With r²SCAN, we obtain for ZrTaC2 (space group No. 166) a volume per atom of 12.0 A^3/atom.
Calculations on CsPdSi (space group No. 129) with r2SCAN+rVV10 yield a volume per atom of 27.8 A^3/atom.
With r2SCAN+rVV10, we obtain for Sr5ZrTi4O15 (space group R-3m) a volume per atom of 12.3 A^3/atom.
Calculations on HfBeBi (space group Cmcm) with r2SCAN+rVV10 yield a volume per atom of 20.8 A^3/atom.
Calculations on LiLaGe (space group Pnma) with r²SCAN yield a volume per atom of 23.2 A^3/atom.
Calculations on Hf2Ge3Sb (space group P4mm) with r²SCAN yield a volume per atom of 19.6 A^3/atom.
With GGA-PBEsol, we obtain for HfCoP (space group No. 62) a volume per atom of 13.2 A^3/atom.
Calculations on RbBO2 (space group No. 167) with r²SCAN yield a volume per atom of 16.1 A^3/atom. Measurements on RbBO2 (R-3c) find a volume of 16.12 Å³/atom (293 K, diffraction).
Calculations on Sr2TaSbO6 (space group R3) with r²SCAN yield a volume per atom of 15.8 A^3/atom.
Calculations on TlCdCl3 (space group Pnma) with r2SCAN+rVV10 yield a volume per atom of 25.7 A^3/atom. In experiments on it, the volume is 26.44 Å³/atom (diffraction).
With r²SCAN, we obtain for BaTa2V2O11 (space group No. 166) a volume per atom of 15.7 A^3/atom.
With r²SCAN, we obtain for DyRuSi (space group No. 62) a volume per atom of 17.7 A^3/atom.
Calculations on Pd9B (space group No. 162) with r²SCAN yield a volume per atom of 14.3 A^3/atom.
Calculations on MgTeO4 (space group No. 109) with r²SCAN yield a volume per atom of 11.0 A^3/atom.
With GGA-PBE, we obtain for CaHf2Ge2H (space group No. 115) a volume per atom of 20.4 A^3/atom.
With r2SCAN+rVV10, we obtain for AgZnBr3 (space group No. 21) a volume per atom of 28.7 A^3/atom.
With GGA-PBE, we obtain for CuZn3Te4 (space group No. 215) a volume per atom of 28.4 A^3/atom.
Calculations on Tl2CuPS4 (space group No. 21) with rev-vdW-DF2 yield a volume per atom of 21.8 A^3/atom.
With r²SCAN, we obtain for CaZnOSe (space group No. 186) a volume per atom of 18.7 A^3/atom.
With r²SCAN, we obtain for Pt5Sn (space group P-62m) a volume per atom of 16.0 A^3/atom.
With r²SCAN, we obtain for Mg4PdO6 (space group C2/m) a volume per atom of 10.3 A^3/atom.
With r2SCAN+rVV10, we obtain for LiSrBr2Cl (space group No. 62) a volume per atom of 25.1 A^3/atom.
With r²SCAN, we obtain for LaPdBi (space group No. 129) a volume per atom of 27.4 A^3/atom.
Calculations on La3Fe2H15 (space group No. 160) with r²SCAN yield a volume per atom of 9.5 A^3/atom.
With r²SCAN, we obtain for K2MgAs2O7 (space group No. 113) a volume per atom of 16.3 A^3/atom.
With r2SCAN+rVV10, we obtain for Al2Si2O5(OH)4 (space group No. 1) a volume per atom of 9.5 A^3/atom. Experiment gives Al2Si2O5(OH)4 (P1) a volume of 9.67 Å³/atom (2 K, diffraction).
With r²SCAN, we obtain for Y3AsS3 (space group No. 221) a volume per atom of 25.0 A^3/atom.
Calculations on L10 TiAl with GGA-PBE yield a volume per atom of 16.2 A^3/atom.
With r2SCAN+rVV10, we obtain for K3Cu3Sb2 (space group No. 166) a volume per atom of 27.4 A^3/atom.
Calculations on CaBe2Ge2-type YIr2Si2 with r²SCAN yield a volume per atom of 16.6 A^3/atom. Measurements on it find a volume of 16.12 Å³/atom (293 K, diffraction).
With r²SCAN, we obtain for Nd2Ni4GeP3 (space group P4mm) a volume per atom of 15.2 A^3/atom.
Calculations on MoAs2 (space group No. 36) with r²SCAN yield a volume per atom of 17.1 A^3/atom. Experiment gives MoAs2 (C2) a volume of 16.77 Å³/atom (diffraction).